First-principles data

Within DFT (r2SCAN), Pb at the In position in InN$_{3}$ScY (P3m1, no. 156) (site fraction 1/4) is found to have a unit-cell parameter a of 3.360 Å, a unit-cell edge length c of 8.107 Å, an average nearest-neighbor distance at the 6-coordinate dopant site of 2.445 Å and a ΔV/V (per-atom volumes) of 2.309 %.
InSnSr (P6$_{3}$/mmc, no. 194) was studied in DFT (r2SCAN), where its unit-cell parameter a equals 4.817 Å, its unit-cell edge length c equals 18.88 Å, its ρ equals 5.622 g/cm3, its mean nearest-neighbor separation equals 3.076 Å and its mean nearest-neighbour (NN) distance of indium for a coordination number of 7 equals 3.152 Å.
Bi substituting for Ge in Ge3N4 (I-43d) (8.33% Bi) was studied in DFT-PBEsol, where its unit-cell parameter a equals 6.934 Å, its average nearest-neighbor distance at the 4-coordinate dopant site equals 2.173 Å and its ΔV/V (per-atom volumes) equals 4.273 %.
Within DFT-PBEsol, La2Pt3AuSi4 (C2) is found to have a unit-cell parameter a of 6.147 Å, a lattice parameter b of 9.896 Å and a unit-cell edge length c of 6.115 Å.
AsBaPRh$_{2}$ (I4mm, no. 107) was studied in DFT-PBEsol, where its unit-cell parameter a equals 3.974 Å, its unit-cell edge length c equals 12.75 Å, its ρ equals 7.410 g/cm3, its mean nearest-neighbor separation equals 2.560 Å and its smallest interatomic separation equals 2.327 Å.
Pd at the Co position in Co$_{2}$MoTa (Cmmm, no. 65) (dopant: Pd, 6.25%) was studied in DFT-PBEsol, where its unit-cell parameter a equals 5.354 Å, its lattice parameter b equals 7.310 Å, its unit-cell edge length c equals 2.698 Å, its average nearest-neighbor distance at the 12-coordinate dopant site equals 2.697 Å and its ΔV/V (per-atom volumes) equals 1.131 %.
Within DFT-PBE, Sb at the Be position in Be$_{4}$O$_{7}$Te (F-43m, no. 216) (site fraction 1/16) is found to have a unit-cell parameter a of 7.831 Å, an average nearest-neighbor distance at the 4-coordinate dopant site of 2.053 Å and a ΔV/V (per-atom volumes) of 6.901 %.
Li2PbIn (P4/mmm) was studied in DFT-PBE, where its unit-cell parameter a equals 4.927 Å and its unit-cell edge length c equals 3.504 Å.
Zr substituting for Sc (site 2 of 2) in Y3Sc2In3N8 (Pm) (1 in 4) was studied in DFT-PBE, where its unit-cell parameter a equals 6.461 Å, its lattice parameter b equals 3.722 Å, its unit-cell edge length c equals 11.01 Å, its average nearest-neighbor distance at the 4-coordinate dopant site equals 2.135 Å and its ΔV/V (per-atom volumes) equals 0.759 %.
Within DFT-PBE, Hf at the Zr position (site 2 of 2) in CoH$_{6}$VZr$_{2}$ (Amm2, no. 38) (site fraction 1/6) is found to have a unit-cell parameter a of 4.467 Å, a lattice parameter b of 3.534 Å, a unit-cell edge length c of 10.61 Å, an average nearest-neighbor distance at the 9-coordinate dopant site of 2.164 Å and a ΔV/V (per-atom volumes) of -0.220 %.
C substituting for N (next to 6 In) in ScInN2 (R-3m) (6.25% C) was studied in DFT-PBEsol, where its unit-cell parameter a equals 3.237 Å, its unit-cell edge length c equals 31.61 Å, its average nearest-neighbor distance at the 6-coordinate dopant site equals 2.322 Å and its ΔV/V (per-atom volumes) equals 0.606 %.
Experimentally, CdS (P63mc) has a = 4.137 Å (hexagonal) and a density of 4.82 g/cm³ (300 K). Within DFT (r2SCAN), greenockite (CdS) is found to have a unit-cell parameter a of 4.164 Å, a unit-cell edge length c of 6.766 Å, a ρ of 4.723 g/cm3, a mean nearest-neighbor separation of 2.544 Å and a mean nearest-neighbour (NN) distance of cadmium for a coordination number of 4 of 2.546 Å.
Within DFT (r2SCAN), AsGa$_{2}$In$_{2}$Sb$_{3}$ (R3m, no. 160) is found to have a unit-cell parameter a of 4.411 Å and a unit-cell edge length c of 43.42 Å.
Fe substituting for Cu in MgCuAl2 (Cmcm) (1 in 8) was studied in DFT-PBEsol, where its unit-cell parameter a equals 3.945 Å, its lattice parameter b equals 9.189 Å, its unit-cell edge length c equals 7.119 Å, its average nearest-neighbor distance at the 9-coordinate dopant site equals 2.517 Å and its ΔV/V (per-atom volumes) equals -0.392 %.
In the lab, LiFeP (P4/nmm) shows a = 3.698 Å (tetragonal 111-type, 300 K, powder XRD). LiFeP (P4/nmm) was studied in DFT-PBEsol, where its unit-cell parameter a equals 3.660 Å.
Within DFT-PBE, Cd at the In position (6-fold site) in GaInS$_{3}$ (Cm, no. 8) (dopant: Cd, 25%) is found to have a unit-cell parameter a of 17.23 Å, a lattice parameter b of 3.763 Å, a unit-cell edge length c of 7.233 Å, an average nearest-neighbor distance at the 6-coordinate dopant site of 2.695 Å and a ΔV/V (per-atom volumes) of 4.363 %.
When Mn2Zr (P63/mmc) is measured, a = 5.03 Å (C14, X-ray diffraction). Within DFT-PBEsol, C14 Mn$_{2}$Zr (P6$_{3}$/mmc, no. 194) is found to have a unit-cell parameter a of 4.857 Å, a unit-cell edge length c of 8.096 Å, a ρ of 8.075 g/cm3, a mean nearest-neighbor separation of 2.556 Å and a mean nearest-neighbour (NN) distance of manganese for a coordination number of 6 of 2.453 Å.
Within DFT-PBE, Pb at the As position in AsRuSb (Pmn2$_{1}$, no. 31) (1 in every 8, with -1% equibiaxial strain parallel to (010) in the ordered crystal's frame) is found to have a unit-cell parameter a of 3.092 Å, a lattice parameter b of 6.605 Å, a unit-cell edge length c of 5.693 Å, an average nearest-neighbor distance at the 4-coordinate dopant site of 2.732 Å and a ΔV/V (per-atom volumes) of 1.185 %.
Mn at the Ni position in CoNiPd (P3m1, no. 156) (dopant: Mn, 25%) was studied in DFT-PBEsol, where its unit-cell parameter a equals 2.599 Å, its unit-cell edge length c equals 6.246 Å, its average nearest-neighbor distance at the 12-coordinate dopant site equals 2.580 Å and its ΔV/V (per-atom volumes) equals 1.424 %.
Sn2Si2Ge3C (Cm) was studied in DFT-PBE, where its unit-cell parameter a equals 14.81 Å, its lattice parameter b equals 3.882 Å, its unit-cell edge length c equals 6.950 Å, its ρ equals 4.917 g/cm3, its mean nearest-neighbor separation equals 2.293 Å and its β (conventional cell) equals 117.7 °.
Within DFT-PBE, Al at the Sn position in a sheet of MgSnTe$_{4}$Ti (site fraction 1/4) is found to have a unit-cell parameter a of 4.084 Å, a vertical distance between the top and bottom atoms of 11.11 Å, an average nearest-neighbor distance at the 3-coordinate dopant site of 2.816 Å and a relative variation of the area per atom of -1.228 %.
O$_{6}$Si$_{2}$Ti (C222, no. 21) was studied in DFT-PBEsol, where its unit-cell parameter a equals 5.156 Å, its lattice parameter b equals 9.436 Å and its unit-cell edge length c equals 5.825 Å.
Within rVV10, NiPS$_{4}$ (C2/m, no. 12) is found to have a unit-cell parameter a of 10.81 Å, a lattice parameter b of 7.327 Å, a unit-cell edge length c of 5.904 Å, a ρ of 3.094 g/cm3, a mean nearest-neighbor separation of 2.109 Å and a β (conventional cell) of 90.70 °.
When PtAl2 (Fm-3m) is measured, a = 5.923 Å (polycrystal, XRD). fluorite-type PtAl2 (Fm-3m) was studied in DFT-PBEsol, where its unit-cell parameter a equals 5.905 Å.